Calculated properties

| crystal | symmetry | system | method | remark | result | observed |
|---|---|---|---|---|---|---|
| Ca2AuNi2 | Immm | - | AM05 | - | calculated bandgap energy 0.0 eV | - |
| Ta2Ru3VN6 | P-6m2 | - | LAK | - | formation energy -0.1 eV atom⁻¹ | - |
| V3Te2 | I4/mmm | - | r2SCAN+rVV10 | without LO-TO splitting | highest-frequency Γ mode without LO–TO splitting 345 1/cm | - |
| CdZnSi2As4 | I-4 | -1% biaxial strain in the (100) plane | DFT-HSE06 | - | lattice parameter c 10.87 angstrom; theoretical density 4.905 g cm⁻³; mean nearest-neighbour distance 2.403 angstrom; shortest Zn–neighbor distance in the first coordination shell 2.488 angstrom; distance from zinc to the furthest atom in its first coordination sphere 2.492 angstrom; out-of-plane strain normal to (100) 0.930 % | - |
| niobium disulfide (NbS2) | R-3m | at p = 1 GPa | r2SCAN+D3(BJ) | without LO-TO splitting | highest-frequency Γ mode without LO–TO splitting 406 1/cm | NbS2 (3-layer polytype, R3m) at ambient pressure: highest zone-centre phonon = 450 cm⁻¹ (Raman spectroscopy) |
| Y2PtPd | Fm-3m | - | DFT-PBEsol | - | minimum optical phonon frequency ω_min at the Γ point (imaginary modes negative) 59.55 1/cm; EPC constant λ 0.354; electronic MFP λe (T = 300 K) 8.404 nm | - |
| BaCaN12 | Pm | - | PET-OMat-S (machine-learned potential) | doubtful: the cell and its end members may not have kept one structure | mixing enthalpy with respect to P21/m BaN6 and P21/m CaN6 19.31 meV per atom | - |
| HgMgZnS3 | Cm | - | DFT (LDA) | - | conduction-band effective mass 0.11 m₀ | - |
| PbGe2Si7 | R3m | - | DFT-PBEsol | metallic, and in good metals electrons carry most of the heat; the lattice part leaves out scattering by electrons, so may be too high | minimum optical phonon frequency ω_min at the Γ point (imaginary modes negative) 36.32 1/cm; direction-averaged lattice contribution to the thermal conductivity at 300 K 10.60 W/mK; in-plane (⊥ c) lattice thermal conductivity at 300 K 14.95 W/mK; κl,avg (300 K, no isotope scattering) 11.59 W/mK | - |
| Pd5ZnAs | P4/mmm | - | DFT-r2SCAN | - | formation energy -0.4 eV atom⁻¹ | - |
| 1T-VS2 | P-3m1 | - | r2SCAN+D3(BJ)+SOC | - | net magnetic moment μ 0.3 μB/atom | - |
| Cr2Mn | Cmcm | +1.6% equibiaxial strain in (010) | MEAM (force field) | - | strain energy Es 5.604 meV per atom; average of the two in-plane principal stresses (tension taken as positive) 4.538 GPa | - |
| Nb6GePt | Pm-3 | - | DFT-PBEsol | - | formation energy -0.4 eV atom⁻¹ | - |
| Mg2Cd2ZnS5 | Cm | - | DFT-r2SCAN | - | directional harmonic mean hole mass ⟨1/mh*⟩⁻¹ 0.563 m₀; maximum zone-centre phonon frequency ω_max of the modelled cell 360.1 1/cm | - |
| Hg2Ge2P3Sb | C2 | - | DFT-HSE06 | - | volume 24 Å³/atom | - |
| silver tetrachloroaurate (AgAuCl4) | C2/c | - | PET-OMAD-S+D3(BJ) (machine-learned potential) | without LO-TO splitting | highest-frequency Γ mode without LO–TO splitting 351 1/cm | - |